Computed values

| Compound | Symmetry | System | measured | Theory | Remark | Result |
|---|---|---|---|---|---|---|
| SnMgSeTe | P63mc | - | - | SCAN | doubtful: it includes the strain energy of another functional's geometry | formation energy -0.69 eV/atom |
| GeZr3C3Sn | Amm2 | - | - | HSE06 | - | volume 18.8 Å³/atom |
| Ca2BiSb2 | Immm | - | - | HSE06 | without LO-TO splitting | highest zone-center phonon 183 cm-1 |
| K3TlBr4 | Pm-3m | - | - | LDA | - | formation energy -1.74 eV/atom |
| Nb2MoPd | P4/mmm | - | - | rev-vdW-DF2 | - | density of states within about 0.2 eV of the Fermi level 0.971 states/eV per atom; mean Fermi velocity 3.737 10⁵ m/s |
| CdZn3Se2STe | Cm | - | - | HSE06 | - | density 5.172 g/cm³; mean distance to the nearest neighbour 2.478 Å; lattice constant a 15.43 Å; lattice constant b 4.109 Å; lattice constant c 7.154 Å; β of the conventional cell 117.6 ° |
| Lu3InGaN5 | Imm2 | - | - | HSE06 | - | formation energy -1.04 eV/atom |
| W3Ni2 | C2/m | - | - | PBEsol | - | volume 13.5 Å³/atom |
| YClIBr | C2 | - | - | PET-OMat-S+D3(BJ) (machine-learned potential) | - | bulk modulus 10 GPa |
| MgCdTe2 | Pmc21 | - | - | PBEsol | - | formation energy -0.59 eV/atom |
| V4Pt | R-3m | - | - | PBEsol | - | density of states within about 0.2 eV of the Fermi level 0.992 states/eV per atom; shear modulus (Hill average) 89.52 GPa; Young's modulus (Hill average) 237.6 GPa; elastic constant C11 337.6 GPa; elastic constant C12 197.5 GPa; elastic constant C13 157.6 GPa |
| KGaO2 | P63/mmc | - | KGaO2 (Pbca): volume 15.07 Å³/atom (diffraction) | r2SCAN+D3(BJ)-ATM | - | volume 11.9 Å³/atom |
| Ge2Sn3 | R3m | - | - | optPBE-vdW | - | formation energy 0.04 eV/atom |
| HgCd2STe2 | C2 | - | - | HSE06 | - | theoretical smallest direct gap 1.231 eV; hole mass (harmonic mean over directions) 0.419 m_e |
| Mg2Zn3S4Te | R3m | +1.5% biaxial strain in the (0001) plane, other dimensions held | - | SevenNet-0 (machine-learned potential) | without LO-TO splitting | highest zone-center phonon 362 cm-1 |
| SnTiS2Se2 | P3m1 | - | - | r2SCAN+rVV10 | without LO-TO splitting | highest zone-center phonon 351 cm-1 |
| IrAlCu2 | P4mm | - | - | HSE06 | - | theoretical band gap 0.00 eV |
| YFe2GeSi | I4mm | +1.5% biaxial strain in the (001) plane, other dimensions held | - | MACE-MPA-0 (machine-learned potential) | - | energy relative to the unstrained cell 4.683 meV/atom; mean in-plane stress, positive in tension 3.123 GPa |
| Au2Ga2SSe3 | C2 | - | - | HSEsol | - | theoretical smallest direct gap 1.155 eV; hole mass (harmonic mean over directions) 0.306 m_e |
| CaGa2P2O7 | R32 | on the lattice of CaGa2As2O7 | - | HSE06 | without LO-TO splitting | highest zone-center phonon 1019 cm-1 |
| Nb2Ta3 | C2/m | - | - | r²SCAN | without LO-TO splitting | highest zone-center phonon 179 cm-1 |
| KRb3Sr4Bi4 | I4mm | - | - | optPBE-vdW | - | volume 47.5 Å³/atom |
| CsPbCl3 | Pm-3m | on the lattice of CsYbCl3 | - | SevenNet-0 (machine-learned potential) | - | lowest optical phonon at the zone centre (negative if imaginary) -36.14 cm⁻¹ |
| SrZn2MgGa | I4mm | - | - | PET-MAD-S 1.6 (machine-learned potential) | without LO-TO splitting | highest zone-center phonon 249 cm-1 |